{"compound": "KTlPb2Br6", "space_group": "R3, No. 146", "method": "rev-vdW-DF2", "remark": "without LO-TO splitting", "highest-frequency Γ mode without LO–TO splitting [cm⁻¹]": 140}
{"compound": "Cd2Si2PSb2As", "space_group": "C2, No. 5", "method": "r2SCAN", "average volume per atom [Å³ per atom]": 26.3}
{"compound": "La7Zn", "space_group": "Fm-3m, No. 225", "method": "SevenNet-0 (machine-learned potential)", "longitudinal wave velocity of the polycrystalline aggregate [km s⁻¹]": 2.260, "polycrystalline shear wave velocity [km s⁻¹]": 0.771, "ΘD (elastic) [K]": 80.47}
{"compound": "Cs2BaCl4", "space_group": "I4/mmm, No. 139", "method": "LDA", "remark": "doubtful", "mh* (harmonic average over directions) [m₀]": 3.639}
{"compound": "MoSi2-type Ti2Pd", "space_group": "I4/mmm", "method": "optB86b-vdW", "heat of formation [eV/atom]": -0.46}
{"compound": "ZrSnO4", "space_group": "Cmmm", "system": "at 2 GPa", "method": "PBEsol", "average volume per atom [Å³ per atom]": 12.3}
{"compound": "BaCa3O4", "space_group": "P63/mmc", "method": "PBEsol", "direction-averaged optical dielectric constant": 4.272, "directionally averaged long-wavelength refractive index": 2.067}
{"compound": "4H-zinc(II) sulfide", "method": "AM05", "average volume per atom [Å³ per atom]": 19.4, "expt.": "volume = 19.81 Å³/atom (4-layer polytype, diffraction)"}
{"compound": "HfTi2Zn3", "space_group": "P-3m1, No. 164", "method": "PET-OMat-S (machine-learned potential)", "average volume per atom [Å³ per atom]": 16.4}
{"compound": "B2 cobalt monoaluminide", "system": "+1.5% shear strain between [001] and [110]", "method": "LDA", "calculated bandgap [eV]": 0.00, "expt.": "unstrained CoAl (Pm-3m): band gap = 0 eV (metallic, no gap)"}
{"compound": "AgPO3", "space_group": "C2/m", "method": "r2SCAN+D4", "heat of formation [eV/atom]": -1.51}
{"compound": "Ni7Al", "space_group": "I4/mmm, No. 139", "system": "-1.5% biaxial strain in the (100) plane", "method": "HSE06", "magnetization M [μB/atom]": 0.61}
{"compound": "HgIn2Te4", "space_group": "P-42m, No. 111", "method": "PBEsol", "heat of formation [eV/atom]": -0.25}
{"compound": "ZrMnCoGe", "space_group": "F-43m, No. 216", "method": "B3LYP+SOC", "average volume per atom [Å³ per atom]": 13.9}
{"compound": "Mg2Cd3S5", "space_group": "R-3m, No. 166", "method": "LDA", "average volume per atom [Å³ per atom]": 18.7}
{"compound": "ScZnGaAl", "space_group": "Pmmm", "method": "HSE06", "near-Fermi-level density of states (DOS, window half-width ≈ 0.2 eV) [states/eV per atom]": 0.231, "mean Fermi speed [10⁵ m/s]": 9.578}